First-principles data

Compound & Space group & Case & expt. & Functional & Remark & Result \\
\hline
CsAlC2S5O & P1 & - & - & PBEsol+D3(BJ) & - & heat of formation -0.69 eV/atom \\
MgHgGe$_2$As$_4$ & I$\bar{4}$, No. 82 & +2.4% uniaxial strain along [001], other dimensions held & - & PET-OMAD-S (machine-learned potential) & - & strain energy per atom 3.175 meV per atom; axial stress under uniaxial loading (tensile positive) 1.685 GPa \\
Hf$_6$CdAg$_5$ & Cmm2, No. 35 & - & - & r2SCAN & - & heat of formation -0.10 eV/atom \\
Sn5C3 & R3m & - & - & HSE06 & - & density of states within about 0.2 eV of the Fermi energy 0.174 states/eV per atom \\
LaLiSTe & R-3m & +1.5% biaxial strain in the (10-10) plane, other dimensions held & - & r2SCAN & - & lowest q = 0 optical phonon frequency ν$_{opt}$ (minus sign if imaginary) 52.72 1/cm \\
GaBAsSb & Cc, No. 9 & - & - & HSE06 & - & calculated minimum direct band gap 0.908 eV; hole effective mass m$_h$* harmonically averaged over directions 0.157 m₀ \\
fluorite-type AuIn$_2$ & - & -0.5% biaxial strain in the (110) plane & unstrained AuIn2 (Fm-3m): volume 22.91 Å³/atom (diffraction) & r²SCAN-L & - & atomic volume 24.6 Å3/atom \\
Hf$_2$Pt$_2$TlSb & I$\bar{4}$2d, No. 122 & - & - & PET-OMAD-S (machine-learned potential) & without LO-TO splitting & highest-frequency Γ mode without LO–TO splitting 191 1/cm \\
CaPdBi & F$\bar{4}$3m, No. 216 & - & - & LDA & - & lowest q = 0 optical phonon frequency ν$_{opt}$ (minus sign if imaginary) 108.3 1/cm \\
Ga2AsBi & I-42d & - & - & r²SCAN+SOC & doubtful: the gap is so narrow that the bands may be crossed or inverted & calculated minimum direct band gap 0.041 eV \\
VGeP & I4mm, No. 107 & - & - & HSE06 & without LO-TO splitting & highest-frequency Γ mode without LO–TO splitting 357 1/cm \\
RbIO$_3$ (rubidium iodate) & Pmn2$_1$, No. 31 & - & - & PBE0-1/3+SOC & without LO-TO splitting & highest-frequency Γ mode without LO–TO splitting 854 1/cm \\
Hf2TiTe6 & P-3m1 & +1% biaxial strain in the (0001) plane & - & r²SCAN+D3(BJ)-ATM & - & calculated E$_{gap}$ 0.00 eV \\
ScHfN & P$\bar{6}$m2, No. 187 & - & - & r²SCAN+SOC & - & density of states within about 0.2 eV of the Fermi energy 0.365 states/eV per atom \\
CSi$_3$ & Pmmn, No. 59 & - & - & r2SCAN & without LO-TO splitting & highest-frequency Γ mode without LO–TO splitting 793 1/cm \\
CuHg$_2$InTe$_4$ & Cm, No. 8 & - & - & r2SCAN & - & atomic volume 32.8 Å3/atom \\
Y$_2$Ni$_2$Te & P$\bar{6}$m2, No. 187 & -1% biaxial strain in the (0001) plane & - & HSEsol+SOC & - & density of states within about 0.2 eV of the Fermi energy 0.712 states/eV per atom; strain energy per atom 1.608 meV per atom; ⟨σ$_∥$⟩ (tension positive) -0.935 GPa \\
KGeNO & Pmmn, No. 59 & - & - & PBEsol & - & atomic volume 12.4 Å3/atom \\
Al$_3$As$_2$Sb & P3m1, No. 156 & - & - & LDA & - & heat of formation -0.33 eV/atom \\
LiIrSe2 & R-3m & +3% biaxial strain in the (11-20) plane, other dimensions held & - & WC & - & strain energy per atom 13.09 meV per atom; ⟨σ$_∥$⟩ (tension positive) 3.759 GPa \\
CsBi$_2$F$_7$ & Cmmm, No. 65 & +0.75% uniaxial strain along [001] & - & PBEsol & - & atomic volume 19.6 Å3/atom \\
KNa$_2$AsO$_4$ & I$\bar{4}$2m, No. 121 & - & - & PBEsol & - & K$_0$ 44 GPa \\
Hf2PtS4Se2 & C2/m & - & - & r²SCAN+D3(BJ) & - & heat of formation -1.33 eV/atom \\
InGa$_3$P$_2$Sb$_2$ & P3m1, No. 156 & - & - & PBEsol & - & lowest q = 0 optical phonon frequency ν$_{opt}$ (minus sign if imaginary) 36.19 1/cm \\
AgAlSnS$_4$ & I$\bar{4}$, No. 82 & +1.6% biaxial strain in the (001) plane & - & LDA & - & strain energy per atom 1.119 meV per atom; ⟨σ$_∥$⟩ (tension positive) 0.528 GPa \\
Mg$_3$CdO$_4$ & C2/m, No. 12 & - & - & PBEsol & - & polycrystalline shear wave velocity 4.240 km/s; Debye temperature from elastic constants 642.9 K \\
LaIr$_2$Al$_2$ & I4/mmm, No. 139 & - & - & vdW-DF3-opt2 & - & density of states within about 0.2 eV of the Fermi energy 0.517 states/eV per atom \\
Ba2Zn2AsSbF2 & P4mm & - & - & r2SCAN & - & atomic volume 22.8 Å3/atom \\
LiZnP (lithium zinc phosphide) & Cmc2$_1$, No. 36 & - & LiZnP (F-43m): volume 16.08 Å³/atom (diffraction) & vdW-DF2 & - & atomic volume 16.9 Å3/atom \\
α-Ga2O3 & R-3c & +3% uniaxial strain along [1-100] & unstrained Ga2O3 (α, corundum, R-3c): band gap 5.1 eV & RS-DDH & - & calculated E$_{gap}$ 5.15 eV \\
LuCo$_2$Ge$_2$ & Fmmm, No. 69 & - & - & HISS & - & atomic volume 14.8 Å3/atom \\
YCo$_2$SiAs & I4mm, No. 107 & - & - & SevenNet-l3i5 (machine-learned potential) & - & stiffness matrix element C44 57.39 GPa; Poisson's ratio (Hill) 0.317; v$_L$ (polycrystal) 5.562 km/s; polycrystalline shear wave velocity 2.879 km/s; Debye temperature from elastic constants 386.8 K \\